DFT results

monoclinic zirconium triselenide in P2_1/m / DFT-r2SCAN / volume: 25 Å^3/atom [observed: volume = 23.74 Å³/atom (diffraction)]
cubic boron arsenide in F-43m / r2SCAN0 / volume: 13 Å^3/atom [observed: volume = 13.63 Å³/atom (diffraction)]
hexagonal Hg3AsS4Cl in P6_3mc / MS2 / volume: 25 Å^3/atom
AlSb in F-43m / revPBE+D3 / volume: 29 Å^3/atom [observed: volume = 28.86 Å³/atom (diffraction)]
monoclinic LuCd4O(BO3)3 in Cm / r2SCAN+D3 / volume: 12 Å^3/atom [observed: volume = 11.77 Å³/atom (293 K, diffraction)]
orthorhombic barium orthosilicate / AM05 / volume: 16 Å^3/atom [observed: volume = 15.84 Å³/atom (diffraction)]
fluorite calcium fluoride / vdW-DF-cx / volume: 13 Å^3/atom [observed: volume = 13.50 Å³/atom (100 K, diffraction)]
ZrCl4 in P2/c / r2SCANh / volume: 30 Å^3/atom [observed: volume = 27.82 Å³/atom (diffraction)]